Computed values

H<sub>6</sub>SrV<sub>2</sub> [P6/mmm]; DFT (r2SCAN); heat of formation -0.36 eV atom⁻¹
AgLa<sub>2</sub>O<sub>6</sub>Pa [P6<sub>3</sub>/mmc]; DFT (r2SCAN); G-modulus 32.8 GPa; Young's modulus of elasticity 91 GPa
CuPt<sub>2</sub>Ta [Pmmn]; DFT-PBE; net magnetization 0.00 μ_B/atom
CoMgN [P-6m2]; DFT (r2SCAN); net magnetization 0.00 μ_B/atom
lead selenite [P2<sub>1</sub>/m]; DFT (r2SCAN); highest Γ-point phonon frequency without LO–TO splitting 793 cm-1; Raman shift of the strongest line from 120 to 400 cm⁻¹ 120 cm-1; Raman scattering efficiency of the strongest peak in the 120–400 cm⁻¹ range 143.3 10⁻⁹ per cm and steradian; Raman efficiency summed over all non-longitudinal modes between 120 and 400 cm⁻¹ 397.1 10⁻⁹ per cm and steradian; fraction of the full spectrum's integrated Raman intensity due to the strongest line from 120 to 400 cm⁻¹ 10 %
Cl<sub>4</sub>I<sub>2</sub>Pb<sub>3</sub> [P-3m1]; r2SCAN+rVV10; ρ 5.62 g/cm³; energy above the convex hull of competing phases 41 meV/atom; atomization energy per atom 3.12 eV atom⁻¹
CrTeCl [P3m1]; r2SCAN+rVV10; calculated minimum direct band gap 1.69 eV
IO<sub>4</sub>Sb<sub>2</sub>Y [P4/mmm]; r2SCAN+rVV10; pressure coefficient of the mean refractive index 8.48 10⁻³ per GPa; max. stress optical coefficient (SOC) 31.42 per TPa; maximum acousto-optical figure of merit n⁶p²/(ρv³) for longitudinal sound waves 22.74 10⁻¹⁵ s³/kg; maximum Brillouin figure of merit n⁷p²/(ρv) 908 10⁻⁹ m² s/kg
GaLaO<sub>6</sub>Te [P312]; hybrid DFT (HSE06); calculated band gap E<sub>g</sub> 5.16 eV
BiLiO<sub>2</sub> [Pmn2<sub>1</sub>]; DFT (r2SCAN); volume per atom 14.6 Å³/atom; vs measured: BiLiO2 (Ibam): volume 14.51 Å³/atom (diffraction)
Hf<sub>3</sub>ScSi<sub>4</sub> [Pm]; r2SCAN+rVV10; highest nuclear quadrupole resonance frequency of ⁴⁵Sc 0.59 MHz
AsGeRb [P6<sub>3</sub>mc]; DFT (r2SCAN); hot-electron energy loss rate due to polar optical phonons 0.120 eV/ps; hot-electron scattering time for polar LO-phonon emission 69.5 fs; hot-carrier effective mass for electrons 0.159 m₀; hot-hole cooling rate due to polar phonons 0.206 eV/ps; hot-hole Fröhlich scattering time for phonon emission 42.2 fs; m* of hot holes 0.417 m₀